Computed values

Formula, Symmetry, expt., Method, Remark, Result
suolunite (Ca2Si2O5(OH)2·H2O), Fdd2, -, r2SCAN, -, electron density of states mass 0.47 m_e; effective density of conduction states at 300 K 8.1e+18 per cm³; distance to the next conduction band 1.53 eV; hole mass 6.2 m_e; hole density of states mass 5.1 m_e; effective density of valence states at 300 K 2.9e+20 per cm³
La2NiGe, P21/m, -, r2SCAN, -, quadrupole coupling size (Ge) 7.63 MHz; highest NQR line (Ge) 1.18 MHz
FrEuF3, Pm-3m, -, r2SCAN+U, -, mean spins with what they induce (Eu) 6.99 μB
La2ZnScS5, Cmc21, -, r2SCAN, "metallic, and in good metals electrons carry most of the heat", bulk over shear modulus 1.98; longitudinal sound speed 5.26 km/s; transverse sound speed 2.89 km/s; mean sound speed 3.22 km/s; Debye temperature 344 K; minimum lattice thermal conductivity 0.79 W/(m K)
BaAs2, P21/c, -, r2SCAN+rVV10, -, nearest neighbours (As–As) 2.41 Å; nearest neighbours (Ba–As) 3.25 Å
PdPtBi4, P4/mmm, -, r2SCAN+rVV10, -, states at the Fermi level per eV per atom of its element (Pd 4d) 0.19; states at the Fermi level per eV per atom of its element (Pt 5d) 0.21; states at the Fermi level per eV per atom of its element (Bi 6s) 0.048; states at the Fermi level per eV per atom of its element (Bi 6p) 0.31
LaCoAl, P21/c, -, r2SCAN, -, "electrons per atom (filled shells, La 5d) 2.4; band centre from the Fermi level (filled shells, La 5d) -2.18 eV; electrons per atom (filled shells, La 4f) 0.3; band centre from the Fermi level (filled shells, La 4f) -1.31 eV; electrons per atom (filled shells, Co 3d) 8.0; band centre from the Fermi level (filled shells, Co 3d) -1.62 eV"
NH4PO3, P212121, NH4PO3 (Cmce): volume 9.91 Å³/atom (diffraction), r2SCAN+rVV10, -, volume 8.9 Å³/atom
LiTl3Te2, Ibam, -, r2SCAN+rVV10, -, formation energy -0.48 eV/atom
BaAuSn3, I4mm, -, r2SCAN, -, permittivity at 633 nm (ε1) 0.10; permittivity at 633 nm (ε2) 23
Rb2PoBr6, I4/m, -, r2SCAN+rVV10, -, electron density of states mass 1.4 m_e; effective density of conduction states at 300 K 4.4e+19 per cm³; distance to the next conduction band 0.76 eV; hole mass 1.9 m_e; hole density of states mass 4.0 m_e; effective density of valence states at 300 K 2e+20 per cm³
CsHf2Br9, P2/c, -, r2SCAN+rVV10, -, energy above hull 0.0 meV/atom; cohesive energy 3.99 eV/atom; density 5.06 g/cm³; formation energy with spin-orbit coupling -1.700 eV/atom
CrNi5Rh6, Cmmm, -, r2SCAN, -, "electrons per atom (filled shells, Cr 3d) 4.9; band centre from the Fermi level (filled shells, Cr 3d) -2.51 eV; electrons per atom (filled shells, Ni 3d) 8.7; band centre from the Fermi level (filled shells, Ni 3d) -2.29 eV; electrons per atom (filled shells, Rh 4d) 8.3; band centre from the Fermi level (filled shells, Rh 4d) -3.02 eV"
Y5CuZn4, P4/mmm, -, r2SCAN, -, states at the Fermi level 0.87 per eV per atom
NaFe(SO4)F·2H2O, P21/m, -, r2SCAN+U, -, mean Bader charge (Na) 0.91 e; mean Bader charge (Fe) 1.57 e; mean Bader charge (H) 0.63 e; mean Bader charge (S) 4.06 e; mean Bader charge (O) -1.38 e; mean Bader charge (F) -0.82 e
La4PTe3, R-3m, -, r2SCAN+rVV10, -, states at Fermi level with spin-orbit coupling 0.50 per eV per atom